DFT results

Q: What does DFT (r2SCAN) give for Hf5Sn4 (P63/mcm)?
A: The density of states within about 0.4 eV of the Fermi energy is 0.482 states/eV per atom.

Task: estimate the SevenNet-0 (machine-learned potential) result for the neutral point defect Va_Mg in MgAgSn (I4/mmm) (relative to the pure elements, supercell of 30 atoms).
Answer: formation energy E_f 0.74 eV

Q: What does r2SCAN+D3(BJ) give for ordered Hf0.5Zr0.5S3 (Pm)?
A: The mh* (harmonic average over directions) is 0.699 mₑ, the Hill shear modulus is 27.80 GPa, the aggregate Young's modulus Y (VRH) is 69.06 GPa, the formation energy referenced to the P21/m phases of HfS3 and ZrS3 is 0.689 meV atom⁻¹ and the ν_VRH is 0.242.

Task: estimate the DFT (PBEsol) result for the point defect Bi_Se (site 1 of 3) in a sheet of Hf2PtS3Se3 (1/9 substitution).
Answer: substitution energy 1.66 eV

Q: What does r2SCAN+rVV10 give for a neutral Te vacancy (site 2 of 4) in Mo4SSe3Te4 (P1) (24-atom cell, from the pure elements)?
A: The formation energy E_f is 2.47 eV.

Q: What does evGW@r2SCAN give for K3OBr (P4/mbm)?
A: The computed widest gap in the density of states around EF is 3.042 eV and the computed electronic gap between occupied and empty levels is 3.042 eV.

Task: estimate the hybrid DFT (HSE06) result for the (100) facet of ordered GaP0.4Sb0.6 (Imm2) (8.3 Å thick).
Answer: computed smallest valence-to-conduction band gap at the same k-point 1.461 eV
As measured, GaP0.4Sb0.6 (alloy, zinc blende, F-43m) has a band gap of 1.04 eV (film, 300 K, spectroscopic ellipsometry).

Task: estimate the DFT (r2SCAN) result for the neutral point defect Pd_Ti (site 1 of 2) in Ti2PdSi2 (C2/m) (30-site supercell).
Answer: average outward displacement of the defect's nearest neighbors -0.013 Å and maximum host-atom displacement Δr_max 0.074 Å

Q: What does optB88-vdW give for the (001) facet of Co3Ni (Pmmn) (12.8 Å thick)?
A: The total magnetic moment per atom is 1.40 Bohr magnetons per atom.

Task: estimate the SCAN+rVV10 result for the neutral point defect Br_Cl in a sheet of ZrBrCl (36-site supercell).
Answer: computed widest gap in the density of states around EF 1.129 eV and computed electronic gap between occupied and empty levels 1.129 eV

Q: What does vdW-DF3-opt2 give for Mg4As2N (Fmmm)?
A: The density of states within about 0.4 eV of the Fermi energy is 0.481 states/eV per atom.

Task: estimate the rev-vdW-DF2 result for the (100) surface of YFeSi (P4/nmm) (12.0 Å film).
Answer: computed band gap 0.00 eV

Task: estimate the r2SCAN+SOC result for the (110) facet of CaNiGa2 (Cmcm) (7.4 Å thick) (remark: doubtful).
Answer: density of states within about 0.2 eV of the Fermi energy 0.384 states/eV per atom

Q: What does hybrid DFT (HSE06) give for the neutral point defect Sn_i in SnSi2 (P2/m) (24-atom supercell, Si-rich conditions) (remark: doubtful: it includes the strain energy of another functional's geometry)?
A: The formation energy E_f is 2.72 eV.

Task: estimate the rVV10 result for a sheet of MoReS3Se (P2/m) (1 layer).
Answer: formation enthalpy -0.50 eV/atom

Q: What does DFT (r2SCAN) give for the point defect Ga_As (next to 6 Nb) in TaNbCAs (P-6m2) (1/8 substitution)?
A: The density of states within about 0.4 eV of the Fermi energy is 0.303 states/eV per atom.

Task: estimate the OFR2 result for the (010) surface of Nb2Ni2GeSi (Pmc21) (14.2 Å film).
Answer: computed band gap 0.00 eV

Q: What does DFT (PBEsol) give for the point defect P_Sb in Ca6PdSb2 (P-62m) (1/6 substitution)?
A: The substitution energy is 0.10 eV.

Q: What does DFT (PBEsol) give for a neutral Ga vacancy in TiGaF5 (C2/c) (28-atom cell)?
A: The average outward displacement of the defect's nearest neighbors is 0.112 Å and the maximum host-atom displacement Δr_max is 0.960 Å.

Task: estimate the DFT (r2SCAN) result for Li substituting for Cu in Cu3Zn (Pm-3m) (1 in 24).
Answer: substitution energy -0.19 eV

Task: estimate the BEEF-vdW result for the (100) facet of MgMnSi (P4/nmm) (7.6 Å thick) (remark: doubtful: it includes the strain energy of another functional's geometry).
Answer: surface energy σ 1.60 J/m²

Q: What does DFT (r2SCAN) give for the (101) facet of FrCdP (P4/nmm) (8.0 Å thick)?
A: The E_vac − E_VBM is 3.45 eV.

Task: estimate the hybrid DFT (HSE06) result for In substituting for Ge in CaNiGe (P4/nmm) (1 in 8).
Answer: substitution energy 0.44 eV

Task: estimate the DFT (PBEsol) result for the point defect Cd_In in L12 Ni3In (1/8 substitution).
Answer: length of lattice vector a 3.683 Å, mean dopant–neighbour distance over the 12 closest atoms 2.607 Å and change in cell volume per atom -0.072 %

Q: What does PBE0 give for the neutral point defect Hg_i in HgSe (Pnma) (32-site supercell) (remark: doubtful: the step to a band edge, which was taken from another method's bands, may not hold here)?
A: The computed widest gap in the density of states around EF is 1.208 eV and the computed electronic gap between occupied and empty levels is 1.208 eV.
Experimentally, undoped HgSe (F-43m) has a band gap of 0.0 eV (zero-gap material).

Task: estimate the DFT (PBEsol) result for Zr5Te4 (I4/m).
Answer: density of states within about 0.4 eV of the Fermi energy 0.651 states/eV per atom

Q: What does DFT (r2SCAN) give for the point defect Nb_Si in zinc-blende Si0.5Ge0.5 (1/27 substitution)?
A: The net μ_spin per cell is 1 Bohr magnetons and the highest spin magnetic moment among all atomic sites is 0.686 Bohr magnetons.

Q: What does DFT (LDA) give for the point defect Mo_Pd (site 1 of 2) in TiAl3-type TaPd3 (1/27 substitution)?
A: The density of states within about 0.4 eV of the Fermi energy is 0.492 states/eV per atom.

Q: What does DFT (r2SCAN) give for the point defect Zn_Si (next to 1 Ir, 1 Si and 7 Y) in Y2IrSi2 (C2/m) (1/12 substitution) (remark: doubtful: the average over energy may be far from the value at the Fermi level itself, and can even change the other way)?
A: The density of states within about 0.4 eV of the Fermi energy is 0.538 states/eV per atom.

Task: estimate the HISS result for Hf4ZrC2N3 (I4mm).
Answer: density of states within about 0.4 eV of the Fermi energy 0.199 states/eV per atom

Task: estimate the DFT (LDA) result for HfCoGe (P4/nmm).
Answer: density of states within about 0.4 eV of the Fermi energy 0.746 states/eV per atom

Q: What does r2SCAN+rVV10 give for the (010) facet of Sr3As2 (Immm) (6.0 Å thick)?
A: The computed smallest valence-to-conduction band gap at the same k-point is 0.542 eV.